Y3In2Al2GaN8 in Cm, uniaxial strain ε = +1.2% along [100]; r²SCAN; volume 12.3 Å³ per atom
Cu2O in Pn-3m, +4.5% biaxial strain in the (001) plane; PBE+D3; volume 13.3 Å³ per atom; vs measured: unstrained Cu2O (Pn-3m): volume 12.96 Å³/atom (diffraction)
Li6SbBi in P-6m2; PBE; volume 20.5 Å³ per atom
ZrRuN2 in P-3m1; PBEsol; volume 10.8 Å³ per atom
Mn6Ga2CN in P4/mmm; PET-OMat-S (machine-learned potential); volume 10.9 Å³ per atom
rock-salt RbCl in Fm-3m; PBE; volume 37.8 Å³ per atom; vs measured: volume 35.60 Å³/atom (diffraction)
WZ GaAs; LDA; volume 22.5 Å³ per atom; vs measured: GaAs (F-43m): volume 22.59 Å³/atom (diffraction)
AlGa3N4 in P3m1; r²SCAN; volume 11.1 Å³ per atom